We ran HSE06@PBE on ZnIn2S4 in Fd-3m and found that its calculated bandgap is 2.52 eV. Experimentally, it has a band gap of 2.4 eV (spinel, 80 K, photoluminescence and resonant Raman).

When Ir5Sn7 in I4mm (-4.5% biaxial strain in the (001) plane) is calculated with PET-OMAD-S (machine-learned potential), the strain-induced change in total energy is 84.30 meV atom⁻¹ and the average in-plane stress (tensile positive) is -16.54 GPa.

When MgBa2TeO6 in Fm-3m is calculated with MACE-MPA-0 (machine-learned potential), the wavenumber of the lowest-lying optical phonon at the Brillouin zone centre (negative if imaginary) is 114.2 cm⁻¹.

We ran r²SCAN on PdNi in P-3m1 and found that its density of states within about 0.2 eV of the Fermi energy is 1.524 states/eV per atom, its average Fermi velocity is 2.376 10⁵ m/s, its spin polarization P close to the Fermi level is -77.51 % and its largest atomic spin magnetic moment is 0.869 μB.

We ran LDA (VWN) on HfPtS4 in P2/m (+1.6% biaxial strain in the (001) plane) and found that its hole effective mass m_h* harmonically averaged over directions is 0.560 mₑ.

We ran r²SCAN on cubic Laves phase Ir2Y and found that its mass density is 14.62 g cm⁻³, its average distance from each atom to its closest neighbor is 2.822 Å, its lattice parameter a is 7.548 Å and its average Ir-site bond length (6 nearest neighbors) is 2.669 Å. Experimentally, it has a = 7.5 Å (diffraction).

When PtBi4 in P4/nbm is calculated with PBE, the DOS at E_F is 0.456 states/eV per atom.

When titanium aluminide in P4/nmm (uniaxial strain ε = -1% along [100]) is calculated with MEAM (force field), the V/N is 16.8 A^3/atom.

We ran PBE0 on CuAu-I-type AsGa2Sb and found that its calculated bandgap is 1.15 eV. In experiments on GaAs0.5Sb0.5 (alloy, F-43m), the band gap is 0.81 eV.

We ran LDA on Ge3Si5 in Amm2 ((001) plane strained biaxially by +4.5%) and found that its wavenumber of the lowest-lying optical phonon at the Brillouin zone centre (negative if imaginary) is 83.00 cm⁻¹.

When lead metasilicate in Pm-3m ((111) plane strained biaxially by +1.6%) is calculated with PBE+SOC, the calculated minimum vertical band gap is 2.665 eV.

When a two-dimensional crystal of Al2SSe is calculated with PBEsol, the ionization energy is 5.99 eV.